SnSi$_7$C$_8$ [P3m1, #156] / DFT (r2SCAN) / volume: 11.0 Å³/atom
ilmenite-type LiAsO$_3$, +0.8% isotropic strain within the (0001) plane / GW (G0W0@PBE) / computed band gap: 5.82 eV
SrO [P63/mmc], started as wurtzite / GW (G0W0@PBE) / computed smallest direct gap: 4.084 eV; vs experiment: SrO (NaCl type, Fm-3m): smallest direct gap = 5.79 eV (single crystal, 2 K, direct gap at X point)
SnPbTe$_2$ [R$\bar{3}$m, #166] / DFT (PBE) / computed smallest direct gap: 0.228 eV
Ag3Sb [Pm-3m] / PET-OMat-S (machine-learned potential) / formation energy: 0.01 eV/atom; vs experiment: Ag3Sb (phase not stated): formation enthalpy = -23 kJ/mol (298 K)
NiS [Fm$\bar{3}$m, #225], -1% isotropic strain within the (001) plane / DFT (r2SCAN) / volume: 12.8 Å³/atom; vs experiment: unstrained NiS (R3m): volume = 14.02 Å³/atom (diffraction)
TmMn$_6$Ge$_6$ [P6/mmm, #191] / DFT (PBE) / formation energy: -0.31 eV/atom
NaLiBi$_2$O$_6$ [R3, #146] / MACE-MPA-0 (machine-learned potential) (remark: without LO-TO splitting) / highest zone-center phonon frequency: 635 cm-1
Pb$_2$Ga [I4/mmm, #139] / DFT (PBEsol) / density: 10.26 g/cm³ / mean distance to the nearest neighbour: 3.166 Å / lattice constant a: 3.464 Å / lattice constant c: 13.06 Å / mean distance from the Ga site to its 10 nearest neighbours: 3.226 Å
Ba2CaTi3O9 [Amm2] / DFT (PBE) / lattice constant a: 3.946 Å / lattice constant b: 5.699 Å / lattice constant c: 17.24 Å / density: 5.159 g/cm³ / mean distance to the nearest neighbour: 2.045 Å
NbRh [Pmma] / SevenNet-l3i5 (machine-learned potential) / formation energy: -0.40 eV/atom
AlB$_2$N$_2$P [P3m1, #156] / DFT (PBEsol) / shear modulus (Hill average): 135.4 GPa / Young's modulus (Hill average): 335.2 GPa / elastic constant C11: 386.6 GPa / elastic constant C12: 154.1 GPa / elastic constant C13: 78.15 GPa
SrYbMg$_4$Bi$_4$ [C2/m, #12] / SevenNet-0 (machine-learned potential) (remark: without LO-TO splitting) / highest zone-center phonon frequency: 218 cm-1
Ba3NiP2O [P4/mmm] / DFT (r2SCAN) (remark: doubtful: it includes the strain energy of another functional's geometry) / formation energy: -1.26 eV/atom
TaGeSi [P3$_2$12, #153], -1% isotropic strain within the (11$\bar{2}$0) plane / DFT (PBEsol) / lattice constant a: 4.823 Å / lattice constant c: 6.579 Å / density: 10.51 g/cm³ / mean distance to the nearest neighbour: 2.587 Å / shortest distance from Ta to its first shell of neighbours: 2.606 Å / longest distance from Ta to its first shell of neighbours: 2.863 Å
HfWO$_5$ [Pmn2$_1$, #31] / DFT (PBE) (remark: doubtful: it includes the strain energy of another functional's geometry) / formation energy: -2.64 eV/atom